{"formula": "Ho2Pt2Cd3", "sg": "Cmmm", "case": "(101) surface", "xc": "r2SCAN", "specific surface energy [J m⁻²]": 0.89}
{"formula": "cubic SrNbO3", "xc": "r2SCAN", "average volume per atom [Å3/atom]": 13.2, "experiment": "SrNbO3 (Pnma): volume 13.07 Å³/atom (diffraction)"}
{"formula": "Ti2ZnB2", "sg": "Cmmm", "xc": "r2SCAN", "magnetic moment [μ_B/atom]": 0.00}
{"formula": "Na2MgTe2", "sg": "Ibam", "xc": "HSE06", "calculated minimum direct band gap [eV]": 2.96}
{"formula": "zinc-blende boron arsenide", "xc": "r2SCAN", "optical dielectric constant": 9.32, "frequency of the lowest Γ-point optical mode [cm-1]": 698, "highest optical phonon frequency for q → 0 including the nonanalytic term [cm-1]": 700}
{"formula": "BaSb3", "sg": "C2/m", "xc": "r²SCAN, calibrated", "antimony-121 chemical isomer shift [mm/s]": -1.31}
{"formula": "wurtz-stannite AgCd2GaS4", "case": "wavelength: 502, thickness: 500, diameter: 20, bias: 1.2, gap: HSE06, bands: semilocal", "xc": "AMSET (on r²SCAN's bands)", "electron mobility in the photodiode [cm² V⁻¹ s⁻¹]": 248.7, "μh (photodiode) [cm² V⁻¹ s⁻¹]": 15.7}
{"formula": "In3VO6", "sg": "R-3", "xc": "r²SCAN+U", "density ρ [g/cm3]": 6.58, "E_compound − E_competing phases [meV/atom]": 31}
{"formula": "AlSiCN", "sg": "P3m1", "xc": "r2SCAN", "density ρ [g/cm3]": 3.24, "E_compound − E_competing phases [meV/atom]": 38, "cohesive energy Ec [eV/atom]": 6.09}
{"formula": "inverse perovskite Sr3GeO", "sg": "Pnma", "xc": "r2SCAN", "formation energy [eV/atom]": -1.60}
{"formula": "Sc4TiN5", "sg": "C2/m", "case": "(101)-oriented surface", "xc": "r2SCAN", "WF [eV]": 2.54}
{"formula": "MgCoZn", "sg": "Imma", "case": "(011)-oriented surface", "xc": "r2SCAN", "specific surface energy [J m⁻²]": 1.49}
{"formula": "orthorhombic NdNiO3", "xc": "r²SCAN, from the optical spectrum", "conduction-electron plasma energy [eV]": 2.85}
{"formula": "CuV5O12", "sg": "C2", "xc": "r²SCAN+U", "calculated Kane parameter Ep for the transition across the lowest direct bandgap [eV]": 0.00, "calculated optical absorption edge minus bandgap [eV]": 0.27, "optical birefringence at 589 nm": 0.090, "real part of the complex refractive index at 589 nm": 2.40}
{"formula": "Rb2WO4", "sg": "Pnma", "xc": "r²SCANh", "remark": "without LO-TO splitting", "highest-frequency Γ mode without LO–TO splitting [cm-1]": 962}
{"formula": "Zr3In", "sg": "P6_3/mmc", "xc": "r2SCAN", "formation energy [eV/atom]": -0.28}